[HSE06] IrIn6 in P4/mmm, -1.5% biaxial strain in the (110) plane: calculated E_g = 0.00 eV
[PBEsol] LaReSi2 in Cmcm: calculated E_g = 0.00 eV
[evGW@r2SCAN] Zr3SSe5 in P3m1, at 2 GPa: calculated E_g = 0.89 eV
[r2SCAN] Ag2CdGeS4 in I-42m, +2% uniaxial strain parallel to [100]: calculated E_g = 0.90 eV; vs lab value: unstrained Ag2CdGeS4 (Pna21): band gap = 2.32 eV (UV/vis/NIR diffuse reflectance)
[HSE06] MgZnI2 in P63/mmc, on the lattice of MgHgI2: calculated E_g = 2.53 eV
[PBE0] AlBAs2 in R3m, at a pressure of 15 GPa: calculated E_g = 1.40 eV
[HISS+SOC] V2NSb in P63/mmc: calculated E_g = 0.00 eV
[HSE06] ordered Zn0.75Hg0.25Se in Cm: calculated E_g = 1.51 eV
[HSE06] GaBP2 in P-4m2, at a pressure of 8 GPa: calculated E_g = 0.92 eV
[r2SCAN] wurtzite indium(III) antimonide, +1.5% uniaxial strain parallel to [0001]: calculated E_g = 0.00 eV; vs lab value: unstrained InSb (cubic, F-43m): band gap = 0.18 eV (300 K)
[PBEsol] Li2ZnGeTe2Se2 in P1: calculated E_g = 1.29 eV
[LC-ωPBE] SrSiO3 in Pm-3m: calculated E_g = 10.51 eV